Computed values

Compound	Symmetry	Functional	Bulk modulus B_0 [GPa]	lab value
double perovskite InBa2SbO6	-	r2SCAN meta-GGA	149	-
Mg2Si5N8	#31	r2SCAN meta-GGA	191	-
HgSrO2	#166	r2SCAN meta-GGA	63	-
FeTcTi2	#225	r2SCAN meta-GGA	170	-
V3CP	#63	r2SCAN meta-GGA	238	-
Ca2NI	P63/mmc	r2SCAN meta-GGA	56	-
NiCu2SiO5	#15	r2SCAN+U	102	-
Cu3Sr2O5	#65	r2SCAN meta-GGA	116	-
β′-MoO3	P21/c	r2SCAN+U	35	-
monoclinic indium tantalate	-	r2SCAN meta-GGA	190	bulk modulus 179 GPa (wolframite)
Na10O3Cl4	#139	r2SCAN meta-GGA	34	-
Ni2Ho3Si3	#63	r2SCAN meta-GGA	112	-
ZnCd2Te2Se	#156	r2SCAN+rVV10	49	-
Be2CaN2	#140	r2SCAN meta-GGA	121	-
Ga3Ti5Mg	#193	r2SCAN meta-GGA	115	-
AlInTe3	#8	r2SCAN+rVV10	27	-
W2Y2O7	#12	r2SCAN+U	194	-
SrSiO3 (strontium metasilicate)	#221	r2SCAN meta-GGA	229	bulk modulus 211 GPa (diamond-anvil cell P-V data)
MoTi3B4	#6	r2SCAN meta-GGA	244	-
PdHfH	#129	r2SCAN meta-GGA	164	-
BiBa4SbO	#107	r2SCAN+rVV10	35	-
CuC2H3PO3·H2O	#14	r2SCAN+U+rVV10	23	-
Cu4Nb5Si4	#87	r2SCAN meta-GGA	194	-
Ru3Ba2O10	#12	r2SCAN meta-GGA	64	-
Gd2BaO4	#62	r2SCAN meta-GGA	117	-
Ni2VGa	Fm-3m	r2SCAN meta-GGA	206	-
Bi2CuO4 (copper bismuth oxide)	#130	r2SCAN+U	61	-
VMg4O5	#87	r2SCAN+U	171	-
cubic aluminum arsenide	-	r2SCAN+rVV10	77	bulk modulus 77 GPa (zincblende)
Sr3SbBr3	#221	r2SCAN meta-GGA	28	-
D019 GaTi3	#194	r2SCAN meta-GGA	125	-
Hg2ZnTeSe2	Cmc21	r2SCAN+rVV10	52	-